DFT results

Task: estimate the DFT-r2SCAN result for a (131)-oriented TiTa₂C₂ surface in C2/c, No. 15.
Answer: workfunction 3.94 eV

Q: What does DFT-r2SCAN give for HfNbO4 in I41md?
A: The density ρ is 7.54 g/cm³, the energy relative to competing phases is 87 meV per atom and the cohesive energy (E_coh) is 7.24 eV/atom.

Q: What does DFT-r2SCAN give for Nb₂Fe₃Co in P6₃/mmc, No. 194?
A: The formation energy per atom is -0.04 eV/atom.

Task: estimate the DFT-r2SCAN result for a (0001)-oriented hexagonal MnNiGe surface.
Answer: workfunction 3.83 eV

Q: What does the RPA on formation and cohesion (on r2SCAN's orbitals) give for Na3BeAlSi2O8 in P21212?
A: The RPA cohesive energy is 5.43 eV/atom and the random-phase-approximation (RPA) formation energy is -2.90 eV/atom.

Q: What does DFT-r2SCAN give for LaRu₂Si₂ in I4/mmm, No. 139 (NM calculation)?
A: The atomic volume is 17.9 Å³/atom.

Q: What does the RPA on formation and cohesion (on r2SCAN's orbitals) give for Zr₂Ir₆B in Fm3̄m, No. 225?
A: The RPA cohesive energy is 7.62 eV/atom.

Task: estimate the the RPA on the volume (on r2SCAN's orbitals) result for sinhalite (MgAlBO₄).
Answer: V_RPA 8.68 Å³/atom
Measurements on it find a volume of 8.66 Å³/atom (diffraction).